{"formula": "Al1 Lu1 O3", "sg": "#74", "xc": "LDA", "theoretical widest DOS gap near the Fermi level EF [eV]": 4.412, "theoretical HOMO-LUMO gap [eV]": 4.412}
{"formula": "O1 Zn1", "sg": "#216", "experimental value": "band gap 3.27 eV (zinc blende)", "xc": "SOGGA", "theoretical widest DOS gap near the Fermi level EF [eV]": 0.523, "theoretical HOMO-LUMO gap [eV]": 0.523}
{"formula": "Al2 C1 N1 O1 Sc1", "sg": "#166", "case": "point defect Lu_Sc (next to 6 C), site fraction 1/6", "xc": "r2SCAN", "theoretical widest DOS gap near the Fermi level EF [eV]": 0.411, "theoretical HOMO-LUMO gap [eV]": 0.411}
{"formula": "ZnTa2O6", "sg": "P42/mnm", "case": "Cd substituting for Ta, 1 in 8", "experimental value": "undoped ZnTa2O6 (Pbcn): band gap 4.36 eV", "xc": "HISS", "remark": "doubtful: the cell isn't fully relaxed", "theoretical widest DOS gap near the Fermi level EF [eV]": 3.178, "theoretical HOMO-LUMO gap [eV]": 0.000, "total spin moment ms of the cell [Bohr magnetons]": 3, "largest single-site spin moment (m_max) [Bohr magnetons]": 0.750}
{"formula": "Cs3 F6 Y1", "sg": "#2", "xc": "DD-r2SCANH", "theoretical widest DOS gap near the Fermi level EF [eV]": 11.43, "theoretical HOMO-LUMO gap [eV]": 11.43}
{"formula": "Br1 I5 Rb2 Ti1", "sg": "#107", "case": "neutral point defect I_Br, 36 atoms per supercell", "xc": "HSE06", "theoretical widest DOS gap near the Fermi level EF [eV]": 1.858, "theoretical HOMO-LUMO gap [eV]": 1.858}
{"formula": "Pb7 S5 Se2", "sg": "#139", "xc": "HSE06", "theoretical widest DOS gap near the Fermi level EF [eV]": 0.716, "theoretical HOMO-LUMO gap [eV]": 0.716}
{"formula": "Ba1 F6 Pb1", "sg": "#166", "xc": "PBE0-1/3", "theoretical widest DOS gap near the Fermi level EF [eV]": 7.347, "theoretical HOMO-LUMO gap [eV]": 7.347}
{"formula": "N1 O2 Sr1 Ta1", "sg": "#108", "experimental value": "N1 O2 Sr1 Ta1 (alloy, I4/mcm): band gap 2.16 eV (diffuse reflectance)", "xc": "r2SCAN", "theoretical widest DOS gap near the Fermi level EF [eV]": 1.882, "theoretical HOMO-LUMO gap [eV]": 1.882}
{"formula": "H5 K3 Mn1", "sg": "#140", "xc": "LAK", "remark": "not the ground state", "theoretical widest DOS gap near the Fermi level EF [eV]": 2.735, "theoretical HOMO-LUMO gap [eV]": 2.735}
{"formula": "Na5 Np1 O6", "sg": "#12", "case": "neutral point defect Np_Na (site 2 of 3), 36 atoms per supercell", "xc": "PBE0-1/3", "remark": "doubtful", "theoretical widest DOS gap near the Fermi level EF [eV]": 3.103}
{"formula": "Mo4 S3 Se2 Te3", "sg": "#6", "xc": "ωB97X", "theoretical widest DOS gap near the Fermi level EF [eV]": 5.622, "theoretical HOMO-LUMO gap [eV]": 5.622}